crystal; symmetry; case; functional; remark; result; observed
rhombohedral Ba2Rh2Ga; R-3m, #166; -; SevenNet-0 (machine-learned potential); -; "second-order elastic constant C11 57.34 GPa; second-order elastic constant C12 20.30 GPa; second-order elastic constant C13 -0.11 GPa; second-order elastic constant C33 -0.33 GPa; second-order elastic constant C44 0.00 GPa"; -
monoclinic SnGeSeTe; P21/m, #11; -; LDA; -; heat of formation -0.16 eV/atom; -
trigonal Cs2HfF6; P-3m1, #164; -; r²SCAN; without LO-TO splitting; top zone-centre optical mode 590 cm-1; -
trigonal Sr2MgS3; P-3m1, #164; -; PET-MAD-S 1.6 (machine-learned potential); -; incompressibility 59 GPa; -
rhombohedral ScTaC2; R3m, #160; -; LDA; -; "density of electronic states g(E) within roughly 0.2 eV on either side of the Fermi level 0.345 states/eV per atom; mean Fermi velocity ⟨vF⟩ 2.287 10⁵ m/s"; -
BaYSe2F; P4/mmm; -3% biaxial strain in the (001) plane; r²SCAN+D3(BJ); without LO-TO splitting; top zone-centre optical mode 426 cm-1; -
orthorhombic Sb3GaN2As2; Amm2, #38; -; r²SCAN; -; volume 20.0 A^3/atom; -
tetragonal Mg4LaAg; P4/mmm, #123; -; r²SCAN; without LO-TO splitting; top zone-centre optical mode 250 cm-1; -
orthorhombic CaZn2AlSi; Imm2, #44; -; LDA; -; heat of formation -0.41 eV/atom; -
tetragonal TiWIr6; P4/mmm, #123; -; r²SCAN; -; heat of formation -0.60 eV/atom; -
tetragonal LaIrSiC; P4/nmm, #129; -; LDA; -; volume 16.7 A^3/atom; -
Fr2CsAgF6; Fm-3m; -; PBEsol+SOC; -; density of electronic states g(E) within roughly 0.2 eV on either side of the Fermi level 0.895 states/eV per atom; -
cubic Cu3AsS4; P-43m, #215; uniaxial [110] strain of -1%; HSE06; -; volume 18.3 A^3/atom; unstrained Cu3AsS4 (Pmn21): volume = 18.37 Å³/atom (diffraction)
orthorhombic Al; Cmcm, #63; -; rev-vdW-DF2; without LO-TO splitting; top zone-centre optical mode 328 cm-1; -
trigonal YCuSSe; P3m1, #156; -; MS1; -; volume 21.9 A^3/atom; -
Ca2VO3; Immm; +0.8% uniaxial strain along [010]; HSE06; -; calculated band-gap energy 3.59 eV; -
rhombohedral Zr3Ge3N8; R-3m, #166; -; r²SCAN; -; volume 11.9 A^3/atom; -
Cu2SnSiO6; Pmm2; -; rVV10; "not the ground state; without LO-TO splitting"; top zone-centre optical mode 863 cm-1; -
rhombohedral Ag3VS3Se; R3m, #160; -; MACE-MPA-0 (machine-learned potential); -; "second-order elastic constant C44 6.60 GPa; Poisson's ratio νH in the Hill approximation 0.352; longitudinal acoustic velocity (polycrystalline average) 2.324 km/s; aggregate shear-wave velocity VS 1.109 km/s; Debye temperature ΘD from the average sound velocity 120.5 K"; -
tetragonal AgGeP2; I-42d, #122; -; MACE-MPA-0 (machine-learned potential); -; volume 21.4 A^3/atom; -
PtAu3; C2/m; +2.4% biaxial strain in the (001) plane, other dimensions held; r²SCAN+SOC; -; mean Fermi velocity ⟨vF⟩ 7.034 10⁵ m/s; -
tetragonal TaMoN; P4/nmm, #129; -; GGA-PBEsol; -; "density of electronic states g(E) within roughly 0.2 eV on either side of the Fermi level 0.264 states/eV per atom; arithmetic mean of the Voigt and Reuss shear moduli 184.2 GPa; VRH Young's modulus 465.6 GPa; second-order elastic constant C11 592.6 GPa; second-order elastic constant C12 237.4 GPa; second-order elastic constant C13 184.7 GPa"; -
YZn2Ga2; I4/mmm; -; r²SCAN; -; "cell length a 4.096 angstrom; unit cell dimension c 10.69 angstrom; ρ 6.650 g/cm^3; avg. NN distance rNN 2.584 angstrom; minimum first-shell coordination distance d_min of Ga 2.534 angstrom; maximum first-shell Ga–neighbour separation r_max 2.534 angstrom"; -
orthorhombic In3TiAl2Sb6; Pmm2, #25; -; r²SCAN; doubtful: the cell isn't fully relaxed; net magnetic moment μ 0.08 μB per atom; -